GLLB-SC predicts that the (110) face of chalcopyrite MgSiN₂ (4.9 Å film) has a calculated smallest direct gap of 4.869 eV. In the lab, MgSiN2 (Pna21) shows a smallest direct gap of 6.35 eV (film, optical transmittance). LDA predicts that a sheet of BiSbSTe₂ (#160) (2 layers) has a calculated smallest direct gap of 0.395 eV. r2SCAN gives Ga₂Al₂SbAs₃ (#160) a calculated smallest direct gap of 0.152 eV. HSE06 gives BeZnS₂ (#160) a calculated smallest direct gap of 4.598 eV. optB88-vdW predicts that a sheet of InSe (R3m) (1 layer) has a calculated smallest direct gap of 1.491 eV. In the lab, bulk InSe (rhombohedral, R3m) shows a smallest direct gap of 1.35 eV. HSEsol predicts that AlBN₂ (#156) has a calculated smallest direct gap of 6.563 eV. HSE06@PBE gives the (001) face of rock-salt PbSe (#225) (9.2 Å film) a calculated smallest direct gap of 1.244 eV. In the lab, bulk PbSe (rocksalt, Fm-3m) shows a smallest direct gap of 0.29 eV (300 K, direct). r2SCAN gives the (11-20) surface of Ga2AlBAs4 (P3m1) (7.7 Å film) a calculated smallest direct gap of 1.592 eV. HSE03 predicts that the (100) face of alpha-cristobalite-like CO₂ (10.2 Å film) has a calculated smallest direct gap of 6.990 eV. r2SCAN predicts that the (101̄0) face of wurtzite MgS (13.9 Å film) has a calculated smallest direct gap of 3.878 eV. PBEsol predicts that the (001) surface of perovskite BaZrS3 (Pnma) (10.4 Å film) has a calculated smallest direct gap of 0.937 eV. When bulk BaZrS3 (Pnma) is measured, the band gap is 1.78 eV (powder, diffuse reflectance). rSCAN predicts that the (100) face of β-Ga₂O₃ (#12) (12.1 Å film) has a calculated smallest direct gap of 2.568 eV. Measurements on bulk Ga2O3 (β, C2/m) find a smallest direct gap of 4.9 eV (ARPES). revPBE+D3 predicts that a sheet of BiSbI₆ (#146) (2 layers) has a calculated smallest direct gap of 2.275 eV. HSE06@PBE gives the (110) face of orthorhombic tridymite (SiO₂) (#20) (4.4 Å film) a calculated smallest direct gap of 7.282 eV. Measurements on bulk SiO2 (P42/mnm) find an optical gap of 8.75 eV (single crystal, 290 K, optical absorption threshold). HSE06 predicts that the (100) face of CuNbO₃ (#12) (5.1 Å film) has a calculated smallest direct gap of 3.102 eV. As measured, bulk CuNbO3 (Pc) has a band gap of 1.57 eV (powder, diffuse reflectance). HSE06 gives a (001) film of PbTe (about 10 Å thick) a calculated smallest direct gap of 1.224 eV. HSE06@PBE predicts that the (112̄0) face of ordered AlAs₀.₅Sb₀.₅ (#156) (8.4 Å film) has a calculated smallest direct gap of 1.896 eV. PBE+D3(BJ) gives the (001) face of SnGe₂O₆ (#15) (10.6 Å film) a calculated smallest direct gap of 1.144 eV. PBEsol gives the (112̄0) face of Sn₄GeSeTe₄ (#160) (6.5 Å film) a calculated smallest direct gap of 0.463 eV. PBE predicts that a sheet of WSeTe (#164) (2 layers) has a calculated smallest direct gap of 1.425 eV. HSE06 gives the (110) surface of diamond cubic Si (Fd-3m) (3.8 Å film, hydrogen-capped) a calculated smallest direct gap of 2.877 eV. As measured, bulk Si (Fd-3m) has a smallest direct gap of 3.4 eV (300 K). HSE06 predicts that a (010) film of SiCO₄ (about 8 Å thick (on the ordered crystal's own axes), with Te for the outermost O) has a calculated smallest direct gap of 2.835 eV. HSE06@PBE predicts that a (100) film of GaAlO₃ (about 12 Å thick (on the ordered crystal's own axes), with In for the outermost Al) has a calculated smallest direct gap of 3.816 eV. HSE06@PBE predicts that a sheet of 4H-SnS2 (P63mc) (2 layers) has a calculated smallest direct gap of 2.463 eV. Experiment gives bulk SnS2 (P-3m1) a smallest direct gap of 2.88 eV (optical measurement). HSE03 gives the (100) face of MgZnHgTe₃ (#44) (11.2 Å film) a calculated smallest direct gap of 1.796 eV. PBE gives KSb (#14) a calculated smallest direct gap of 0.666 eV. As measured, it has a band gap of 0.9 eV. HSE06@PBE predicts that the (001) face of Hf₂S₃O (#4) (6.6 Å film) has a calculated smallest direct gap of 2.693 eV. HSE06@PBE gives the (11-20) surface of α-GeTe (R3m) (6.3 Å film) a calculated smallest direct gap of 1.082 eV. PBE0@PBE predicts that a sheet of In₃GaSe₃S (#6) (1 layer) has a calculated smallest direct gap of 3.221 eV. PBE gives the (112̄0) face of CuPt-type In₀.₅Ga₀.₅As (4.2 Å film) a calculated smallest direct gap of 1.907 eV. Experimentally, In0.5Ga0.5As (alloy, F-43m) has a band gap of 0.72 eV (polycrystal, 300 K, direct, n = 5e16 to 2.5e18 cm-3, photoconductivity). HSE06 predicts that a sheet of Sb₂SeTe₂ (#160) (2 layers) has a calculated smallest direct gap of 0.665 eV. Measurements on bulk Sb2SeTe2 (alloy, R-3m) find a band gap of 0.38 eV (4.2 K, infrared transmission). LDA gives the (112̄0) face of GaBNSb (#160) (3.5 Å film) a calculated smallest direct gap of 1.613 eV.